First-principles data

zincblende GaN in F-43m, No. 216, +2.4% uniaxial deformation along [001] by DFT-LDA (remark: without LO-TO splitting) -> highest phonon wavenumber at q = 0 (without LO–TO splitting) 552 cm⁻¹; vs experimental value: unstrained GaN (F-43m): highest zone-centre phonon = 552 cm⁻¹
delta-TiCu in P4/mmm, No. 123, +2.4% uniaxial deformation along [100] by r2SCAN meta-GGA (remark: without LO-TO splitting) -> highest phonon wavenumber at q = 0 (without LO–TO splitting) 239 cm⁻¹
SnS2 in Fd-3m, No. 227 by DFT (PBE) (remark: without LO-TO splitting) -> highest phonon wavenumber at q = 0 (without LO–TO splitting) 304 cm⁻¹; vs experimental value: SnS2 (P-3m1): highest zone-centre phonon = 339 cm⁻¹ (single crystal, room-temperature far-infrared reflectivity)
Mg2CdZn2Se5 in R3m, No. 160 by MACE-MPA-0 (machine-learned potential) (remark: without LO-TO splitting) -> highest phonon wavenumber at q = 0 (without LO–TO splitting) 310 cm⁻¹
Na2La2Zr3O10 in I4/mmm, No. 139 by SevenNet-l3i5+D3(BJ) (machine-learned potential) (remark: without LO-TO splitting) -> highest phonon wavenumber at q = 0 (without LO–TO splitting) 797 cm⁻¹
Pt3Hg in Pm-3m, No. 221, +1.6% equibiaxial strain in (111), other strain components zero by DFT-LDA (remark: without LO-TO splitting) -> highest phonon wavenumber at q = 0 (without LO–TO splitting) 174 cm⁻¹
CaAuNiP2 in I-4m2, No. 119 by BLYP (remark: without LO-TO splitting) -> highest phonon wavenumber at q = 0 (without LO–TO splitting) 354 cm⁻¹
SnGeO4 in P2/c, -3.6% biaxial strain in the (100) plane by DFT (PBEsol) (remark: without LO-TO splitting) -> highest phonon wavenumber at q = 0 (without LO–TO splitting) 790 cm⁻¹
Ta2MoVC4 in C2/m, No. 12 by MACE-MPA-0 (machine-learned potential) (remark: without LO-TO splitting) -> highest phonon wavenumber at q = 0 (without LO–TO splitting) 652 cm⁻¹
YSc2N3 in I4/mmm, No. 139, biaxial ε∥ = +2.4%, (001) plane by rev-vdW-DF2 (remark: without LO-TO splitting) -> highest phonon wavenumber at q = 0 (without LO–TO splitting) 597 cm⁻¹
Ba4SrZr5O15 in Cmmm by DFT (PBE) (remark: without LO-TO splitting) -> highest phonon wavenumber at q = 0 (without LO–TO splitting) 755 cm⁻¹
Al3As2Sb in P3m1, No. 156, biaxial ε∥ = +0.5%, (10-10) plane by r2SCAN meta-GGA (remark: without LO-TO splitting) -> highest phonon wavenumber at q = 0 (without LO–TO splitting) 370 cm⁻¹
Al4PAs3 in Amm2, No. 38, [001]–[010] shear strain: +5.4% by DFT (PBE) (remark: without LO-TO splitting) -> highest phonon wavenumber at q = 0 (without LO–TO splitting) 402 cm⁻¹
Zn2SiO4 in Pbam, No. 55 by DFT (PBEsol) (remark: without LO-TO splitting) -> highest phonon wavenumber at q = 0 (without LO–TO splitting) 793 cm⁻¹
SbTaO4 in Cmmm, No. 65 by CHGNet 0.3.0 (machine-learned potential) (remark: without LO-TO splitting) -> highest phonon wavenumber at q = 0 (without LO–TO splitting) 761 cm⁻¹
galena (PbS) by revTPSS (remark: without LO-TO splitting) -> highest phonon wavenumber at q = 0 (without LO–TO splitting) 77 cm⁻¹; vs experimental value: highest zone-centre phonon = 65 cm⁻¹ (at 300 K)
CuInSe2 in P-4m2, No. 115 by r2SCAN meta-GGA (remark: without LO-TO splitting) -> highest phonon wavenumber at q = 0 (without LO–TO splitting) 209 cm⁻¹; vs experimental value: CuInSe2 (I-42d): highest zone-centre phonon = 212 cm⁻¹ (unpolarised far-infrared reflectivity)
MgSc2Al in Fm-3m, No. 225 by PW91 (remark: without LO-TO splitting) -> highest phonon wavenumber at q = 0 (without LO–TO splitting) 274 cm⁻¹
B1 YSb by DFT (PBE) (remark: without LO-TO splitting) -> highest phonon wavenumber at q = 0 (without LO–TO splitting) 159 cm⁻¹
InGaSe2 in R3m, No. 160, +2% equibiaxial strain in (0001), other strain components zero by DFT-LDA (remark: without LO-TO splitting) -> highest phonon wavenumber at q = 0 (without LO–TO splitting) 262 cm⁻¹
Ga5Sb4Bi in I-4m2, No. 119 by PET-OMAD-S (machine-learned potential) (remark: without LO-TO splitting) -> highest phonon wavenumber at q = 0 (without LO–TO splitting) 215 cm⁻¹
InGaN2 in P3m1, No. 156, uniaxial ε_[1-100] = -4.5%, ε⊥ = 0 by DFT (PBE) (remark: without LO-TO splitting) -> highest phonon wavenumber at q = 0 (without LO–TO splitting) 656 cm⁻¹
ZnCdSn2O6 in R3, No. 146 by MACE-MPA-0 (machine-learned potential) (remark: without LO-TO splitting) -> highest phonon wavenumber at q = 0 (without LO–TO splitting) 585 cm⁻¹
CdSnO2 in P4mm, No. 99, under 1 GPa pressure by r2SCAN+D3(BJ) (remark: without LO-TO splitting) -> highest phonon wavenumber at q = 0 (without LO–TO splitting) 503 cm⁻¹